AlN / DFT (PBEsol) (remark: without LO-TO splitting) / highest zone-center phonon frequency 715 cm-1; vs observed: AlN (F-43m): highest zone-centre phonon = 646 cm⁻¹ (film, infrared spectroscopic ellipsometry)
MoTaS4 (space group P-6m2), at the lattice parameters of MoReS4 / DFT (PBE) / density of states within about 0.2 eV of the Fermi level 0.384 states/eV per atom
PbSrTi2O6 (space group P4/mmm) / SCAN (remark: doubtful) / hole mass (harmonic mean over directions) 1.408 m_e
CoNiIn2 (space group P4/mmm) / RPBE / density of states within about 0.2 eV of the Fermi level 0.507 states/eV per atom / mean Fermi velocity 5.184 10⁵ m/s / spin polarisation near the Fermi level -5.71 % / largest spin moment on one atom 0.853 μB
HfMoO5 (space group I4mm) / DFT (r2SCAN) (remark: doubtful: it includes the strain energy of another functional's geometry) / formation energy -2.68 eV/atom
rhombohedral GeSe (space group R3m) / DFT (PBE) / volume 23.7 Å³/atom; vs observed: GeSe (Pnma): volume = 22.91 Å³/atom (diffraction)
ordered PbZr0.5Ti0.5O3 (space group I4mm), +2% biaxial strain parallel to (001), zero out-of-plane strain / DFT (PBEsol) / computed band gap 2.15 eV
In2TeSe (space group R3m), at 2 GPa / r2SCAN+rVV10 / computed band gap 0.52 eV
MnCrP2 (space group P-3m1), at the lattice parameters of MnVP2 / DFT (r2SCAN) / net magnetic moment 0.81 μB/atom
LaBiFe2O6 (space group R32), (0001) in-plane biaxial strain of -2.4% / DFT (PBEsol) (remark: doubtful) / energy relative to the unstrained cell 11.95 meV/atom
YSc3AlN5 (space group Cm), -1% biaxial strain in the (010) plane / DFT (PBEsol) / energy relative to the unstrained cell 3.310 meV/atom / mean in-plane stress, positive in tension -4.444 GPa
NbSe2, nanosheet, isotropic in-plane strain of -2.4% / DFT (PBE) / density of states within about 0.2 eV of the Fermi level 0.890 states/eV per atom / energy relative to the unstrained cell 16.37 meV/atom / mean in-plane stress, positive in tension -3.114 N/m